{"compound": "Al4P3Sb", "space_group": "Amm2, No. 38", "method": "GFN1-xTB (tight binding)", "Voigt–Reuss–Hill shear modulus [GPa]": 31.79, "Young's modulus (Voigt–Reuss–Hill average) [GPa]": 83.06, "Poisson's ratio νH in the Hill approximation": 0.306, "empirically estimated Vickers hardness [GPa]": 4.800, "longitudinal wave speed cL in a polycrystal [km s⁻¹]": 6.128, "vt (polycrystal) [km s⁻¹]": 3.237}
{"compound": "polydymite (Ni3S4)", "system": "ε_[111] = +3%, uniaxial", "method": "PBEsol", "V/N [A^3/atom]": 14.5, "observed": "unstrained Ni3S4 (Fd-3m): volume 16.05 Å³/atom (diffraction)"}
{"compound": "ScInN2", "space_group": "C2/m, No. 12", "system": "ε_[001] = +0.8%, uniaxial", "method": "PBE", "unit-cell edge length a [angstrom]": 16.88, "unit-cell edge length b [angstrom]": 3.258, "unit-cell edge length c [angstrom]": 5.701, "ρ [g/cc]": 6.301, "nearest-neighbor distance averaged over all atoms [angstrom]": 2.283, "shortest bond length from Sc to its first coordination sphere [angstrom]": 2.245}
{"compound": "CuBSe2", "space_group": "P3m1", "method": "PET-OMAD-S (machine-learned potential)", "Voigt–Reuss–Hill shear modulus [GPa]": 23.63, "Young's modulus (Voigt–Reuss–Hill average) [GPa]": 64.93, "elastic stiffness c11 [GPa]": 99.78, "elastic stiffness c12 [GPa]": 77.74, "elastic stiffness c13 [GPa]": 58.05, "elastic stiffness c33 [GPa]": 207.1}
{"compound": "Eu2YMn", "space_group": "Pnma, No. 62", "method": "PBE+U", "heat of formation [eV per atom]": 0.29}
{"compound": "MgCdZn3Te5", "space_group": "R3m", "method": "PET-OMat-S (machine-learned potential)", "incompressibility [GPa]": 39}
{"compound": "Ni2GeSi", "space_group": "Pmn21, No. 31", "method": "r2SCAN", "remark": "doubtful: it includes the strain energy of another functional's geometry", "heat of formation [eV per atom]": -0.36}
{"compound": "Ag3AuCu2Sn2", "space_group": "Amm2", "system": "at 5 GPa", "method": "PBEsol", "longest Ag bond length in the first coordination shell [angstrom]": 2.960, "ΔV/V [%]": -4.022}
{"compound": "CaPbTi2O6", "space_group": "Pmm2, No. 25", "method": "r2SCAN", "remark": "doubtful: it includes the strain energy of another functional's geometry", "heat of formation [eV per atom]": -2.95}
{"compound": "SbBN2", "space_group": "Pmmn, No. 59", "method": "rev-vdW-DF2", "V/N [A^3/atom]": 11.7}
{"compound": "TiTaAlC", "space_group": "P-6m2, No. 187", "method": "PET-OMAD-S (machine-learned potential)", "heat of formation [eV per atom]": -0.71}
{"compound": "TiIrO3", "space_group": "R3c, No. 161", "method": "PBEsol", "magnetization M [μ_B/atom]": 0.19}
{"compound": "BaMgF2Cl2", "space_group": "Cm, No. 8", "method": "PBE", "V/N [A^3/atom]": 22.0}
{"compound": "wurtzite GaP", "space_group": "P63mc, No. 186", "system": "lattice parameters set to AlP values", "method": "PET-MAD-S 1.6 (machine-learned potential)", "elastic stiffness c44 [GPa]": 41.30}
{"compound": "Mn4SeTe3", "space_group": "P4mm, No. 99", "system": "lattice parameters set to Fe4SeTe3 values", "method": "rev-vdW-DF2", "magnetization M [μ_B/atom]": 0.74}
{"compound": "Ca3In", "space_group": "Fm-3m, No. 225", "method": "r2SCAN", "unit-cell edge length a [angstrom]": 8.050, "ρ [g/cc]": 2.993, "nearest-neighbor distance averaged over all atoms [angstrom]": 3.486, "shortest bond length from Ca to its first coordination sphere [angstrom]": 3.486, "longest Ca bond length in the first coordination shell [angstrom]": 3.486, "observed": "a = 7.86 Å (Fe3Al type (D0_3))"}
{"compound": "Cd3ZnSe4", "space_group": "Cmmm, No. 65", "method": "AM05", "heat of formation [eV per atom]": -0.44}
{"compound": "half-Heusler HfPtGe", "method": "PBE", "incompressibility [GPa]": 151}
{"compound": "γ-H2CdO2", "method": "LDA", "V/N [A^3/atom]": 9.4, "observed": "volume 9.85 Å³/atom (diffraction)"}
{"compound": "TiAl", "space_group": "R-3m, No. 166", "method": "r2SCAN", "mean density of states in a window of roughly ±0.2 eV centred on EF [states/eV per atom]": 1.040}
{"compound": "LaFeTi2O6", "space_group": "I-42m, No. 121", "method": "PBEsol", "heat of formation [eV per atom]": -2.74}
{"compound": "Ga2S2Se", "space_group": "P-3m1, No. 164", "method": "PBE+D3(BJ)", "unit-cell edge length a [angstrom]": 3.681, "unit-cell edge length c [angstrom]": 9.577, "ρ [g/cc]": 4.175, "nearest-neighbor distance averaged over all atoms [angstrom]": 2.319}
{"compound": "GaScAlN3", "space_group": "I4mm", "method": "PET-OMat-S (machine-learned potential)", "lowest zone-center optical phonon frequency (negative if imaginary) [cm-1]": 98.56}
{"compound": "NaLiCu2Se2", "space_group": "P4mm, No. 99", "system": "under uniaxial strain of +3% in the [001] direction, other dimensions fixed", "method": "PBEsol", "lowest zone-center optical phonon frequency (negative if imaginary) [cm-1]": 63.66}